Calculated properties

According to DFT (r2SCAN), Na2BrCl (P4/nmm) (4 + 4 superlattice) has a directionally averaged lattice thermal conductivity κL at 300 K of 2.136 W/m-K, a lattice thermal conductivity κ⊥ (normal to c) at 300 K of 2.366 W/m-K, a lattice thermal conductivity κL along c at 300 K of 1.677 W/m-K and an isotropic average of the lattice thermal conductivity tensor at 300 K in the absence of isotopic disorder of 2.148 W/m-K.
At the DFT (r2SCAN) level, MgZnSSe (Pmm2, no. 25) (at 0.5 GPa) shows a directionally averaged lattice thermal conductivity κL at 300 K of 16.00 W/m-K and an isotropic average of the lattice thermal conductivity tensor at 300 K in the absence of isotopic disorder of 16.96 W/m-K.
According to PET-OMat-S (machine-learned potential), Al2O3 (P63/mmc) (at 4 GPa) has a directionally averaged lattice thermal conductivity κL at 300 K of 15.76 W/m-K, a lattice thermal conductivity κ⊥ (normal to c) at 300 K of 15.70 W/m-K, a lattice thermal conductivity κL along c at 300 K of 15.88 W/m-K and an isotropic average of the lattice thermal conductivity tensor at 300 K in the absence of isotopic disorder of 15.77 W/m-K. When Al2O3 (corundum, R-3c) at ambient pressure is measured, the thermal conductivity is 40 W/(m K) and the thermal conductivity is 0.3 W/(cm K) (in the basal plane, 298 K). When Al2O3 (sapphire, R-3c) at ambient pressure is measured, the thermal conductivity is 40 W/(m K) (single crystal, along c, 298 K).
According to DFT (r2SCAN), NiAs-type baria (remark: doubtful: two programs disagree under PBEsol) has a directionally averaged lattice thermal conductivity κL at 300 K of 4.707 W/m-K, a lattice thermal conductivity κL along c at 300 K of 5.255 W/m-K and an isotropic average of the lattice thermal conductivity tensor at 300 K in the absence of isotopic disorder of 4.719 W/m-K. In the lab, BaO (Fm-3m) shows a thermal conductivity of 3 W/(m K) (300 K, experimental value quoted from Landolt-Börnstein) and a thermal conductivity of 2.3 W/(m K) (300 K).
At the PET-OMAD-S (machine-learned potential) level, GaAl2As3 (I-4m2, no. 119) (-1.2% (110) biaxial strain) shows a directionally averaged lattice thermal conductivity κL at 300 K of 32.56 W/m-K, a lattice thermal conductivity κ⊥ (normal to c) at 300 K of 35.32 W/m-K and an isotropic average of the lattice thermal conductivity tensor at 300 K in the absence of isotopic disorder of 32.84 W/m-K.
According to r2SCAN+D3(BJ), stannic sulfide (R-3m, no. 166) (remark: doubtful) has a directionally averaged lattice thermal conductivity κL at 300 K of 9.881 W/m-K, a lattice thermal conductivity κ⊥ (normal to c) at 300 K of 14.33 W/m-K, a lattice thermal conductivity κL along c at 300 K of 0.991 W/m-K and an isotropic average of the lattice thermal conductivity tensor at 300 K in the absence of isotopic disorder of 10.12 W/m-K. Experiment gives SnS2 (P-3m1) a thermal conductivity of 3.45 W/(m K) (nanostructure, 16 nm, in the basal plane, 295 K, microfabricated thermoelectric measurement platform).
According to PET-OMAD-S (machine-learned potential), CdHg2S3 (P3m1) has a directionally averaged lattice thermal conductivity κL at 300 K of 0.995 W/m-K, a lattice thermal conductivity κ⊥ (normal to c) at 300 K of 1.143 W/m-K, a lattice thermal conductivity κL along c at 300 K of 0.701 W/m-K and an isotropic average of the lattice thermal conductivity tensor at 300 K in the absence of isotopic disorder of 1.002 W/m-K.
At the DFT (r2SCAN) level, MgZn3O4 (R-3m, no. 166) (at 2 GPa) shows a directionally averaged lattice thermal conductivity κL at 300 K of 7.780 W/m-K, a lattice thermal conductivity κ⊥ (normal to c) at 300 K of 8.533 W/m-K, a lattice thermal conductivity κL along c at 300 K of 6.273 W/m-K and an isotropic average of the lattice thermal conductivity tensor at 300 K in the absence of isotopic disorder of 7.916 W/m-K.
According to PET-OMAD-S (machine-learned potential), SiGe (R3m, no. 160) has a directionally averaged lattice thermal conductivity κL at 300 K of 75.29 W/m-K, a lattice thermal conductivity κ⊥ (normal to c) at 300 K of 82.40 W/m-K, a lattice thermal conductivity κL along c at 300 K of 61.07 W/m-K and an isotropic average of the lattice thermal conductivity tensor at 300 K in the absence of isotopic disorder of 98.81 W/m-K.
At the DFT (r2SCAN) level, Pb2Ge3 (C2/m, no. 12) (remark: doubtful; metallic, and in good metals electrons carry most of the heat; the lattice part leaves out scattering by electrons, so may be too high) shows a directionally averaged lattice thermal conductivity κL at 300 K of 3.900 W/m-K and an isotropic average of the lattice thermal conductivity tensor at 300 K in the absence of isotopic disorder of 3.952 W/m-K.
At the PET-MAD-S 1.6 (machine-learned potential) level, Al3AsSb2 (P3m1, no. 156) (-2.4% (0001) biaxial strain) shows a directionally averaged lattice thermal conductivity κL at 300 K of 30.93 W/m-K, a lattice thermal conductivity κ⊥ (normal to c) at 300 K of 32.67 W/m-K, a lattice thermal conductivity κL along c at 300 K of 27.46 W/m-K and an isotropic average of the lattice thermal conductivity tensor at 300 K in the absence of isotopic disorder of 31.40 W/m-K.
According to PET-OMat-S (machine-learned potential), SnSi7 (I-42m, no. 121) (at 4 GPa) has a directionally averaged lattice thermal conductivity κL at 300 K of 37.00 W/m-K, a lattice thermal conductivity κ⊥ (normal to c) at 300 K of 39.29 W/m-K, a lattice thermal conductivity κL along c at 300 K of 32.41 W/m-K and an isotropic average of the lattice thermal conductivity tensor at 300 K in the absence of isotopic disorder of 39.96 W/m-K.
According to PET-OMat-S+D3(BJ) (machine-learned potential), rutile SnO2 (P42/mnm) (-2% biaxial strain in the (110) plane) has a directionally averaged lattice thermal conductivity κL at 300 K of 39.70 W/m-K, a lattice thermal conductivity κ⊥ (normal to c) at 300 K of 33.13 W/m-K, a lattice thermal conductivity κL along c at 300 K of 52.85 W/m-K and an isotropic average of the lattice thermal conductivity tensor at 300 K in the absence of isotopic disorder of 41.90 W/m-K. Experiment gives unstrained SnO2 (P42/mnm) a thermal conductivity of 30.4 W/(m K) (328 K). Experiment gives unstrained SnO2 (rutile, P42/mnm) a thermal conductivity of 55 W/(m K) (in the basal plane). Experiment gives unstrained SnO2 (tetragonal, P42/mnm) a thermal conductivity of 51.4 W/(m K) (single crystal, along c, 298 K, laser flash).
At the DFT (r2SCAN) level, CsRbZn2P2 (P-3m1, no. 164) shows a directionally averaged lattice thermal conductivity κL at 300 K of 3.704 W/m-K, a lattice thermal conductivity κ⊥ (normal to c) at 300 K of 4.786 W/m-K, a lattice thermal conductivity κL along c at 300 K of 1.540 W/m-K and an isotropic average of the lattice thermal conductivity tensor at 300 K in the absence of isotopic disorder of 3.841 W/m-K.
According to PET-OMAD-S (machine-learned potential), zinc-blende indium monophosphide (F-43m, no. 216) (+3.6% shear deformation between [110] and [001]) has a directionally averaged lattice thermal conductivity κL at 300 K of 54.51 W/m-K and an isotropic average of the lattice thermal conductivity tensor at 300 K in the absence of isotopic disorder of 54.99 W/m-K. Experiment gives InP (zincblende, F-43m) a thermal conductivity of 0.67 W/(cm K) (300 K, n-type, 7e15 to 2e17 cm-3, macrocrystalline).
According to PET-OMat-S (machine-learned potential), strontium dioxide (C2/c, no. 15) (-1.5% (001) biaxial strain) has a directionally averaged lattice thermal conductivity κL at 300 K of 5.191 W/m-K and an isotropic average of the lattice thermal conductivity tensor at 300 K in the absence of isotopic disorder of 5.201 W/m-K.
According to DFT-PBEsol, BaSrO2 (Pbcm, no. 57) (periodic 2/2 multilayer) has a directionally averaged lattice thermal conductivity κL at 300 K of 3.346 W/m-K and an isotropic average of the lattice thermal conductivity tensor at 300 K in the absence of isotopic disorder of 3.352 W/m-K.
According to PET-OMat-S (machine-learned potential), MgZnO2 (P4/nmm) (2 + 2 superlattice) has a directionally averaged lattice thermal conductivity κL at 300 K of 8.378 W/m-K, a lattice thermal conductivity κ⊥ (normal to c) at 300 K of 8.998 W/m-K, a lattice thermal conductivity κL along c at 300 K of 7.139 W/m-K and an isotropic average of the lattice thermal conductivity tensor at 300 K in the absence of isotopic disorder of 8.501 W/m-K.
At the DFT (r2SCAN) level, RbNaZn2As2 (P-3m1) shows a directionally averaged lattice thermal conductivity κL at 300 K of 2.755 W/m-K, a lattice thermal conductivity κ⊥ (normal to c) at 300 K of 3.681 W/m-K, a lattice thermal conductivity κL along c at 300 K of 0.902 W/m-K and an isotropic average of the lattice thermal conductivity tensor at 300 K in the absence of isotopic disorder of 2.791 W/m-K.
According to PET-OMat-S (machine-learned potential), hexagonal cadmium(II) selenide (-1% (0001) biaxial strain) has a directionally averaged lattice thermal conductivity κL at 300 K of 8.250 W/m-K, a lattice thermal conductivity κ⊥ (normal to c) at 300 K of 7.547 W/m-K, a lattice thermal conductivity κL along c at 300 K of 9.657 W/m-K and an isotropic average of the lattice thermal conductivity tensor at 300 K in the absence of isotopic disorder of 8.441 W/m-K. Experiment gives unstrained CdSe (P63mc) a thermal conductivity of 9 W/(m K) (295 K). Experiment gives unstrained CdSe (hexagonal, point group 6mm, P63mc) a thermal conductivity of 6.2 W/(m K) (single crystal, in the basal plane, 293 K) and a thermal conductivity of 6.9 W/(m K) (single crystal, along c, 293 K).
According to PET-OMat-S+D3(BJ) (machine-learned potential), YNaSe2 (P-3m1, no. 164) has a directionally averaged lattice thermal conductivity κL at 300 K of 3.920 W/m-K, a lattice thermal conductivity κ⊥ (normal to c) at 300 K of 5.041 W/m-K, a lattice thermal conductivity κL along c at 300 K of 1.676 W/m-K and an isotropic average of the lattice thermal conductivity tensor at 300 K in the absence of isotopic disorder of 3.981 W/m-K.
At the DFT (r2SCAN) level, zinc-blende cadmium(II) sulfide (F-43m, no. 216) shows a directionally averaged lattice thermal conductivity κL at 300 K of 15.42 W/m-K and an isotropic average of the lattice thermal conductivity tensor at 300 K in the absence of isotopic disorder of 16.27 W/m-K. In experiments on CdS (P63mc), the thermal conductivity is 20 W/(m K) (283 K, handbook value).
At the PET-OMat-S (machine-learned potential) level, GaAl2N3 (I-4m2) (at 1.5 GPa) shows a directionally averaged lattice thermal conductivity κL at 300 K of 111.1 W/m-K, a lattice thermal conductivity κ⊥ (normal to c) at 300 K of 130.8 W/m-K and an isotropic average of the lattice thermal conductivity tensor at 300 K in the absence of isotopic disorder of 116.5 W/m-K.
At the PET-OMat-S+D3(BJ) (machine-learned potential) level, Ca3SSe2 (P-3m1) (at 2 GPa) shows a directionally averaged lattice thermal conductivity κL at 300 K of 10.94 W/m-K, a lattice thermal conductivity κ⊥ (normal to c) at 300 K of 11.36 W/m-K, a lattice thermal conductivity κL along c at 300 K of 10.10 W/m-K and an isotropic average of the lattice thermal conductivity tensor at 300 K in the absence of isotopic disorder of 11.60 W/m-K.
At the DFT (r2SCAN) level, SnGeO4 (I-4m2, no. 119) (remark: doubtful) shows a directionally averaged lattice thermal conductivity κL at 300 K of 12.50 W/m-K, a lattice thermal conductivity κ⊥ (normal to c) at 300 K of 13.22 W/m-K, a lattice thermal conductivity κL along c at 300 K of 11.06 W/m-K and an isotropic average of the lattice thermal conductivity tensor at 300 K in the absence of isotopic disorder of 12.67 W/m-K.
At the DFT (r2SCAN) level, In2SbBi (I-42d) (remark: doubtful) shows a directionally averaged lattice thermal conductivity κL at 300 K of 5.345 W/m-K, a lattice thermal conductivity κ⊥ (normal to c) at 300 K of 5.389 W/m-K, a lattice thermal conductivity κL along c at 300 K of 5.258 W/m-K and an isotropic average of the lattice thermal conductivity tensor at 300 K in the absence of isotopic disorder of 5.350 W/m-K.
At the DFT-PBEsol level, zinc-blende MgSe (F-43m) shows a directionally averaged lattice thermal conductivity κL at 300 K of 17.99 W/m-K and an isotropic average of the lattice thermal conductivity tensor at 300 K in the absence of isotopic disorder of 19.27 W/m-K.
At the DFT (r2SCAN) level, Sn2GeSTe2 (P3m1, no. 156) (at 4 GPa) (remark: doubtful) shows a directionally averaged lattice thermal conductivity κL at 300 K of 1.206 W/m-K, a lattice thermal conductivity κ⊥ (normal to c) at 300 K of 1.221 W/m-K, a lattice thermal conductivity κL along c at 300 K of 1.175 W/m-K and an isotropic average of the lattice thermal conductivity tensor at 300 K in the absence of isotopic disorder of 1.210 W/m-K.
At the PET-OMat-S (machine-learned potential) level, Mg3ZnO4 (Pmm2, no. 25) (+3% (001) biaxial strain) shows a directionally averaged lattice thermal conductivity κL at 300 K of 14.18 W/m-K and an isotropic average of the lattice thermal conductivity tensor at 300 K in the absence of isotopic disorder of 14.53 W/m-K.
At the PET-OMat-S (machine-learned potential) level, Zn3SSe2 (P3m1, no. 156) shows a directionally averaged lattice thermal conductivity κL at 300 K of 10.91 W/m-K, a lattice thermal conductivity κ⊥ (normal to c) at 300 K of 11.40 W/m-K, a lattice thermal conductivity κL along c at 300 K of 9.946 W/m-K and an isotropic average of the lattice thermal conductivity tensor at 300 K in the absence of isotopic disorder of 11.29 W/m-K.
At the DFT-PBEsol level, CdHgZnSe3 (Cm, no. 8) (remark: doubtful: differences from other cells or methods may come from unequal k-meshes, smearings or other settings) shows a directionally averaged lattice thermal conductivity κL at 300 K of 1.995 W/m-K and an isotropic average of the lattice thermal conductivity tensor at 300 K in the absence of isotopic disorder of 2.006 W/m-K.
According to DFT (r2SCAN), Mg5ZnO6 (P-3m1) has a directionally averaged lattice thermal conductivity κL at 300 K of 16.14 W/m-K, a lattice thermal conductivity κ⊥ (normal to c) at 300 K of 19.46 W/m-K, a lattice thermal conductivity κL along c at 300 K of 9.512 W/m-K and an isotropic average of the lattice thermal conductivity tensor at 300 K in the absence of isotopic disorder of 17.12 W/m-K.